Calculated properties

Compound & Symmetry & Method & Remark & Volume [Å³ per atom] & expt. \\
\hline
tetragonal In$_{2}$GaP$_{3}$ & I-4m2, tetragonal & SevenNet-0 (machine-learned potential) & - & 24.4 & - \\
tetragonal In$_{3}$AsP$_{2}$ & P4mm, tetragonal & PBE & - & 22.9 & - \\
La2Sc8AlInN12 & C2/m & MACE-MPA-0 (machine-learned potential) & - & 12.6 & - \\
monteponite (CdO) & - & PBEsol & - & 12.9 & volume = 12.94 Å³/atom (diffraction) \\
WMoSe3Te & C2/m & SevenNet-l3i5+D3(BJ) (machine-learned potential) & - & 20.9 & - \\
rhombohedral NiAgAl$_{2}$ & R3m, rhombohedral & EAM (force field) & doubtful: it relaxed to a cell whose proportions differ from the given one's by over 8% & 15.5 & - \\
monoclinic KN$_{3}$ & C2/m, monoclinic & LDA & - & 18.4 & KN3 (I4/mcm): volume = 16.62 Å³/atom (diffraction) \\
m-HfO$_{2}$ & - & PBEsol & - & 11.5 & volume = 11.53 Å³/atom (diffraction) \\
low cristobalite (SiO$_{2}$) & - & PBEsol & - & 14.9 & volume = 14.35 Å³/atom (diffraction) \\
monoclinic MgPb$_{4}$SnS$_{6}$ & P2/m, monoclinic & PBE & - & 25.2 & - \\
orthorhombic RbO & Immm, orthorhombic & PBEsol & - & 21.7 & - \\
SnCSi22 & Amm2 & PBEsol & - & 19.5 & - \\